Calculated properties

Measurements on CaO3Ti (perovskite, Pnma) find a band gap of 3.56 eV.
Task: estimate the GW (G0W0 from PBE) result for cubic CaO3Ti [Pm-3m].
Answer: theoretical energy band gap 3.39 eV

Q: What does RPBE give for a sheet of Hf2Zr3S10 (+2.4% biaxial strain in its plane)?
A: The ionization potential is 6.52 eV.

Task: estimate the DFT-r2SCAN result for ordered Ir2Si0.5Ge0.5 [P-6m2].
Answer: DOS near EF (about ±0.2 eV) 0.464 states/eV per atom

Q: What does DFT-PBE give for Nd2CdCo4Ge4 [Cmcm]?
A: The a-axis length is 10.27 Å, the b-axis lattice constant is 6.899 Å and the c-axis lattice parameter is 10.91 Å.

Task: estimate the DFT-PBEsol result for a two-dimensional crystal of FGeH6P (remark: doubtful).
Answer: hole eff. mass (directional harmonic avg.) 5.202 mₑ

Q: What does SevenNet-0 (machine-learned potential) give for Pb6Se7Sn [R-3] (remark: without LO-TO splitting)?
A: The highest optical phonon frequency at Γ is 122 cm-1.

As measured, O4SrW (I41/a) at ambient pressure has a highest zone-centre phonon of 921 cm⁻¹ (room-temperature Raman scattering).
Task: estimate the PET-OMAD-S (machine-learned potential) result for scheelite O4SrW [I41/a] (at p = 4 GPa) (remark: without LO-TO splitting).
Answer: highest optical phonon frequency at Γ 918 cm-1

Q: What does DFT-PBE give for Li4Fe3CoO8 [R-3m] (+0.5% uniaxial strain along [0001])?
A: The DOS near EF (about ±0.4 eV) is 0.545 states/eV per atom, the spin polarization ratio near the Fermi energy is 1.35 % and the highest spin moment of any atom is 3.704 μ_B.

Q: What does MACE-MPA-0 (machine-learned potential) give for GeMg2O6Sn [R3]?
A: The lowest zone-center optical phonon frequency (negative if imaginary) is 193.9 cm-1.

Q: What does PBE+D3(BJ) give for As6Ga5In [P3m1] (-3% [0001] uniaxial strain)?
A: The strain-induced change in total energy is 8.793 meV/atom and the uniaxial stress (tension positive) is -3.977 GPa.

Experiment gives unstrained GaN (F-43m) a highest zone-centre phonon of 552 cm⁻¹.
Task: estimate the GFN1-xTB (tight binding) result for cubic GaN (-1.2% (110) biaxial strain) (remark: without LO-TO splitting).
Answer: highest optical phonon frequency at Γ 425 cm-1

Q: What does SevenNet-l3i5+D3(BJ) (machine-learned potential) give for ordered InSe0.75S0.25 [R3m] (-2.4% (0001) biaxial strain)?
A: The average volume per atom is 28.0 A^3/atom.

Q: What does DFT-PBE give for AgCuNiBi [F-43m] (on the lattice of AgCuNiSn)?
A: The average nearest-neighbor distance is 2.727 Å and the avg. NN distance at the Bi site (8 neighbors) is 2.727 Å.

Task: estimate the DFT-PBE result for Mn6ScSn6 [P6/mmm].
Answer: formation enthalpy -0.12 eV atom⁻¹

Task: estimate the DFT-PBE result for Ag3Cl4Na [P-43m].
Answer: average volume per atom 28.3 A^3/atom

Task: estimate the PBE+SOC result for a two-dimensional crystal of S2Sn.
Answer: EA 4.45 eV